MACE-MPA-0+D3(BJ) (machine-learned potential) run on Li2TaNbO6(11-20) slab (No. 148), 10.4 Å slab finished: γ_surf = 1.23 J/m²
WC run on zirconium, (111) thin film, thickness ~10 Å, Ti replacing the outermost Zr atoms finished: magnetic moment = 0.50 Bohr magnetons per atom
r2SCAN+D3(BJ) run on Zr3TiSe8 (No. 25) finished: calculated electronic band gap = 0.61 eV
GGA-PBE run on TiPtSi2 (No. 31), Ta_Ti defect, 12.5% Ta substitution finished: average DOS within approximately ±0.4 eV of the Fermi level = 0.425 states/eV per atom
PBE+D3(BJ) run on HfZrN2I2 (No. 160), 2D form, 1-layer slab finished: average nearest-neighbor distance = 2.451 Å, distance between the outermost atomic planes = 6.946 Å, a-axis lattice constant = 3.692 Å
GGA-PBE run on niobia (No. 55), H_O defect (site 3 of 3), site fraction 1/20 finished: calculated largest energy gap near the Fermi level = 2.382 eV, calculated HOMO-LUMO gap = 0.000 eV; vs experimental value: undoped Nb2O5 (amorphous): band gap 3.4 eV
GGA-PBEsol run on HfTiSi4(010) slab (No. 38), 3.6 Å slab (remark: doubtful: it includes the strain energy of another functional's geometry) finished: γ_surf = 2.30 J/m²
GGA-PBE run on Na2ClBr (R-3m), neutral Cl-on-Br antisite, 28-atom cell finished: calculated largest energy gap near the Fermi level = 4.619 eV, calculated HOMO-LUMO gap = 4.619 eV
SevenNet-l3i5 (machine-learned potential) run on MnP-type CrP (Pnma), (001) surface, 5.9 Å film finished: γ_surf = 1.88 J/m²
GGA-PBE run on Ge3Si3N8 (No. 6), neutral Va_N defect (site 2 of 8), 28-atom supercell, referenced to the pure elements (remark: doubtful) finished: E_form = 3.77 eV
MS2 run on Sn3SSeTe (No. 156), neutral Se_i defect, supercell of 24 atoms finished: calculated HOMO-LUMO gap = 0.096 eV
optB88-vdW run on antimony selenide iodide (No. 62), Br_Se defect, site fraction 1/8 finished: calculated largest energy gap near the Fermi level = 1.173 eV, calculated HOMO-LUMO gap = 0.000 eV; vs experimental value: undoped SbSeI (Pnma): band gap 1.7 eV (powder, diffuse reflectance)
PBE+D4 run on Al5P2As3(11-20) slab (No. 160), 6.0 Å slab finished: valence band maximum below the vacuum level = 5.42 eV
GGA-PBEsol run on palladosilicide (dipalladium silicide), (10-10) surface, 5.6 Å slab (remark: doubtful) finished: average DOS within approximately ±0.2 eV of the Fermi level = 0.316 states/eV per atom
optB86b-vdW run on GeSiCSn(11-20) slab (No. 160), 5.6 Å slab finished: work function = 4.92 eV
GGA-PBE run on Mg2ZnPAs (P3m1), neutral P vacancy, 30-atom cell, from the pure elements finished: E_form = 2.72 eV
HSE run on zinc germanium dinitride (No. 156) finished: calculated electronic band gap = 0.29 eV; vs experimental value: ZnGeN2 (Pna21): band gap 3.4 eV (direct)
GGA-PBEsol run on Pb3ZrTi2O9 (No. 25), Ag_Pb defect (site 2 of 2), site fraction 1/6 finished: a-axis lattice constant = 3.983 Å, cell length b = 11.92 Å, cell parameter along the c axis = 4.149 Å, relative change in volume per atom = -1.191 %
Stillinger-Weber (force field) run on Zn2Cd2SSeTe2 (No. 25) finished: K_0 = 61 GPa
optB88-vdW run on lanthanum scandium oxide (No. 167) finished: ΔE_f = -3.90 eV per atom
SevenNet-l3i5 (machine-learned potential) run on antiferrodistortive strontium titanium oxide finished: cell volume per atom = 12.2 Å3/atom; vs experimental value: volume 11.84 Å³/atom (diffraction)
GGA-PBE run on hafnium dioxide (No. 137), Ta_Hf defect, site fraction 1/8 finished: a-axis lattice constant = 3.591 Å, cell parameter along the c axis = 5.201 Å, relative change in volume per atom = -0.411 %
GGA-PBE run on Ti2MoAl (Fm-3m), neutral Al vacancy, 32-atom cell finished: average DOS within approximately ±0.4 eV of the Fermi level = 0.797 states/eV per atom
r²SCAN run on alpha-trisilicon tetranitride, neutral Va_N defect (site 2 of 4), supercell size: 28 atoms, chemical potential limit: Si-rich (remark: doubtful: it includes the strain energy of another functional's geometry) finished: E_form = 4.00 eV
GGA-PBEsol run on L12 Pd3Au, neutral Va_Au defect, supercell of 32 atoms (remark: doubtful) finished: average DOS within approximately ±0.4 eV of the Fermi level = 1.208 states/eV per atom
SCAN run on HfZrVN3 (No. 156), W_Zr defect, site fraction 1/4 (remark: doubtful: the cells may differ in a second way, such as a distortion that only some of them made, so their differences needn't come from the stated change) finished: average DOS within approximately ±0.4 eV of the Fermi level = 0.314 states/eV per atom
AM05 run on GeSi5 (No. 156) (remark: doubtful: it includes the strain energy of another functional's geometry) finished: ΔE_f = 0.01 eV per atom
PET-OMAD-S (machine-learned potential) run on InAlAsBi(11-20) slab (No. 160), 15.6 Å slab finished: γ_surf = 0.44 J/m²
PET-OMAD-S+D3(BJ) (machine-learned potential) run on magnesium germanium diphosphide (No. 122), Sb_Ge defect, site fraction 1/8 finished: ΔE_sub = 0.99 eV
r2SCAN+rVV10 run on CdCl2-type CoCl2 (R-3m), sheet, 5 layers finished: magnetic moment = 1.00 Bohr magnetons per atom
GGA-PBE run on Mg2SnSiN4 (C2), Bi substituting for Sn, 1 in 4 finished: total spin moment per cell = 0.943 Bohr magnetons, max. atomic spin moment m_s = 0.188 Bohr magnetons
r²SCAN run on AuIn4 (Ccce), (110) surface, 11.3 Å film finished: work function = 4.18 eV